MACE-MPA-0 (machine-learned potential) run on GaBP2 (P-4m2), Fe at the Ga position (Fe_Ga), 1-in-8 replacement finished: substitution energy = 0.1 eV
GGA-PBE run on Cd4H5F3 (P-43m) finished: mean electron effective mass = 0.32 m_e
HSE06@PBE run on montroydite (HgO) (Pnma), neutral Hg vacancy, 32-atom cell (remark: doubtful) finished: computed widest gap near the Fermi level = 1.622 eV; vs experimental value: undoped HgO (Pnma): band gap 2.2 eV (at an unstated temperature)
MACE-MPA-0 (machine-learned potential) run on V3RuCo2Si3 (Imm2) finished: lowest optical phonon at the zone centre (negative if imaginary) = 74.19 cm⁻¹
PBE+D3(BJ) run on Mg3ZnO4 (P4/mmm), (110) surface, 10.7 Å film finished: electron affinity = 2.2 eV
HSE06 hybrid DFT run on CaMgFeH6 (F-43m), Al at the Fe position (Al_Fe), 1-in-4 replacement finished: computed widest gap near the Fermi level = 3.306 eV, computed gap between filled and empty levels = 0.000 eV
GGA-PBEsol run on Ge3C (11-20) surface (P3m1), slab thickness = 9.0 Å finished: computed band gap = 0.0 eV
WC run on LiCo3Fe3Si2Ge2 (R3m) finished: computed band gap = 0.0 eV
GGA-PBEsol run on MoCo2B4 (Immm), (001) surface, 6.2 Å film finished: mean distance to the nearest neighbour = 1.924 Å, distance between the film's outermost nuclei = 4.431 Å, shortest distance between two atoms = 1.794 Å
GGA-PBE run on ordered Sc0.5Al0.5N (110) surface (P4/mmm), slab thickness = 8.7 Å finished: mean distance to the nearest neighbour = 2.081 Å, distance between the film's outermost nuclei = 6.593 Å, shortest distance between two atoms = 1.985 Å
mBJ run on ordered Ga0.5Al0.5Sb (P-4m2), S at the Sb position (S_Sb), 1-in-16 replacement finished: computed widest gap near the Fermi level = 0.712 eV, computed gap between filled and empty levels = 0.000 eV
HSE06 hybrid DFT run on In2NP (11-20) surface (P3m1), slab thickness = 3.9 Å finished: ionization energy = 5.9 eV